First-principles data

When Nb$_3$B$_2$ (P4/mbm) is calculated with DFT (PBEsol), the density of states within about 0.2 eV of the Fermi level is 0.261 states/eV per atom.
We ran HSE12s on γ′-Ni$_3$Al and found that its density of states within about 0.2 eV of the Fermi level is 0.289 states/eV per atom, its spin polarisation near the Fermi level is -5.05 % and its largest spin moment on one atom is 0.690 μB. In experiments on it, the ordered moment is 0.075 μB (cubic Cu3Au type (L1_2), for Ni, magnetisation).
We ran DFT (r2SCAN) on Zr$_5$N$_4$ (R$\bar{3}$m) (at 5 GPa) and found that its density of states within about 0.2 eV of the Fermi level is 0.448 states/eV per atom.
When RuIrO$_4$ (Cmmm) (+3% uniaxial strain along [010]) is calculated with rSCAN, the density of states within about 0.2 eV of the Fermi level is 0.469 states/eV per atom, the energy relative to the unstrained cell is 11.95 meV/atom and the uniaxial stress, positive in tension is 12.23 GPa.
We ran DFT (PBEsol) on Zn$_5$Cu (P4/mmm) and found that its density of states within about 0.2 eV of the Fermi level is 0.321 states/eV per atom.
When Al$_4$N$_3$P (Amm2) is calculated with vdW-DF2, the density of states within about 0.2 eV of the Fermi level is 0.021 states/eV per atom, the shear modulus (Hill average) is 87.58 GPa, the Young's modulus (Hill average) is 215.2 GPa, the Poisson's ratio (Hill average) is 0.229, the Vickers hardness (empirical estimate) is 13.22 GPa and the longitudinal speed of sound in a polycrystal is 9.400 km/s.
When ordered Hf$_{0.5}$Ti$_{0.5}$PdGe$_2$ (P4mm) is calculated with DFT (r2SCAN), the density of states within about 0.2 eV of the Fermi level is 0.578 states/eV per atom, the shear modulus (Hill average) is 67.37 GPa, the Young's modulus (Hill average) is 172.2 GPa, the elastic constant C11 is 205.0 GPa, the elastic constant C12 is 109.1 GPa and the elastic constant C13 is 86.22 GPa.
We ran WC on MoIrCo (P2$_1$/m) and found that its density of states within about 0.2 eV of the Fermi level is 0.889 states/eV per atom.